CaIn₂Ga₂ (#139) by PET-OMat-S (machine-learned potential) => E_f -0.27 eV atom⁻¹
La₂CuZn₄Al₃ (#115) by hybrid DFT (HSE06) => E_f -0.41 eV atom⁻¹
Ba₂SnBi₂ (#36) by hybrid DFT (HSE06) => E_f -0.82 eV atom⁻¹
Rb₂Ag₂HfTe₄ (#21) by SCAN (remark: doubtful: it includes the strain energy of another functional's geometry) => E_f -0.84 eV atom⁻¹
Ca3Ag2 (P4/mbm) by r2SCAN+SOC => E_f -0.27 eV atom⁻¹
RbAuCdS2 (Pcca) by DFT (PBEsol) => E_f -0.70 eV atom⁻¹
Co₆AgCu₇ (#38) by BEEF-vdW (remark: doubtful: it includes the strain energy of another functional's geometry) => E_f 0.18 eV atom⁻¹
TiRuCoGe (F-43m) by DFT (PBEsol) => E_f -0.56 eV atom⁻¹
Ru₈SiGe₃ (#6) by DFT (r2SCAN) => E_f -0.16 eV atom⁻¹
eulytine (bismuth orthosilicate) by TM (remark: doubtful: it includes the strain energy of another functional's geometry) => E_f -2.12 eV atom⁻¹
Zr₄Sn₄Fe₂CoNi (#75) by DFT (r2SCAN) (remark: doubtful: it includes the strain energy of another functional's geometry) => E_f -0.32 eV atom⁻¹
Mg₄TaNbO₉ (#158) by SCAN (remark: doubtful: it includes the strain energy of another functional's geometry) => E_f -3.13 eV atom⁻¹
KCdBiCl₆ (#149) by DFT (PBEsol) => E_f -1.32 eV atom⁻¹
HfVO₄ (#47) by DFT (PBEsol) => E_f -2.85 eV atom⁻¹
Ru₄Co₄Ni₃Rh (#42) by MACE-MPA-0 (machine-learned potential) => E_f 0.12 eV atom⁻¹
Ga₂Al₆P₆BiSb (#8) by DFT (r2SCAN) => E_f -0.44 eV atom⁻¹
Ga₃AlAs₃Sb (#160) by DFT (r2SCAN) => E_f -0.40 eV atom⁻¹
PdNiSb (F-43m) by r2SCAN+rVV10 => E_f -0.22 eV atom⁻¹
Zr₃TiS₄Se₄ (#8) by r2SCAN+D3(BJ)-ATM (remark: doubtful: it includes the strain energy of another functional's geometry) => E_f -1.64 eV atom⁻¹
Ta₂Pd₁₈InGa₃ (#139) by DFT (r2SCAN) => E_f -0.50 eV atom⁻¹
NaCl-type plutonium antimonide by OFR2 => E_f -0.86 eV atom⁻¹; vs expt.: formation enthalpy -150 kJ/mol (298 K)
Ti4CoSn (P4/mcc) by DFT (PBEsol) => E_f -0.22 eV atom⁻¹
Sc12Ir2Te3Se (P-6) by DFT (r2SCAN) => E_f -0.96 eV atom⁻¹
kyanite (Al₂SiO₅) (#2) by WC (remark: doubtful: it includes the strain energy of another functional's geometry) => E_f -2.97 eV atom⁻¹; vs expt.: formation enthalpy -2594 kJ/mol (298 K, NIST-JANAF thermochemical tables)